DFT results

formula	symmetry	system	method	remark	result	expt.
ZrHf₃S₂Se₄Te₂	Cm	-	HSE06+D3(BJ)	-	enthalpy of formation -1.47 eV atom⁻¹	-
K₃HCl₂	P-3m1	-	DFT (r2SCAN)	-	frequency of the lowest Γ-point optical mode (negative values denote imaginary frequencies) 68.13 cm^-1; ε∞ (isotropic average) 2.342; isotropically averaged refractive index n(λ → ∞) 1.530; linear birefringence (e-ray index minus o-ray index) -0.002	-
FrAgCu2TeSe	Cm	1 + 1 superlattice	DFT (r2SCAN)	-	static dielectric constant 6.8	-
Ni₂YP₂	P-3m1	-	DFT (r2SCAN)	-	enthalpy of formation -1.04 eV atom⁻¹	-
Al₄InSb₅	Imm2	+3% biaxial strain in the (001) plane	DFT-PBEsol	-	V/N 31.0 Å³/atom	-
Zr4Al	I4/m	-	DFT (r2SCAN)	-	N(E) within ~0.4 eV of EF 1.090 states/eV per atom	-
Fe8Ga	I4/mmm	-	r2SCAN+rVV10	-	enthalpy of formation -0.05 eV atom⁻¹	-
Y4S	R-3m	-	DFT-PBEsol	-	enthalpy of formation -0.81 eV atom⁻¹	-
F	I4/m	at 1 GPa	PBEsol+D3(BJ)	without LO-TO splitting	maximum zone-center phonon frequency (no LO-TO splitting) 929 cm^-1	-
TiO₂-II	-	-1.5% biaxial strain in the (001) plane	DFT-PBEsol	-	energy relative to the unstrained structure 5.254 meV/atom; half-trace of the in-plane stress tensor (compression negative) -5.662 GPa	-
Zn₂Cd₂Mg₂TeSe₅	Pm	-	DFT-PBEsol	-	bulk modulus K 50 GPa	-
NiSi	P6₃/mmc	-	PET-OMat-S (machine-learned potential)	-	V/N 12.8 Å³/atom	NiSi (Pnma): volume = 12.15 Å³/atom (diffraction)
Ba2La2O2SeS2	C2/m	-	DFT (LDA)	-	alloy formation enthalpy from the C2/m parent compounds Ba₂La₂O₂S₃ and Ba₂La₂O₂Se₃ 19.49 meV/atom	-
AuRh	I4₁/amd	on the lattice of RhPt	HISS	-	calculated E_gap 0.00 eV	-
SnMg₂S₃O	Cm	-	DFT-PBEsol	without LO-TO splitting	maximum zone-center phonon frequency (no LO-TO splitting) 558 cm^-1	-
Ca₄Sr₂Ba₂Si₃Ge	I4mm	-	BLYP	-	calculated smallest direct gap 0.316 eV	-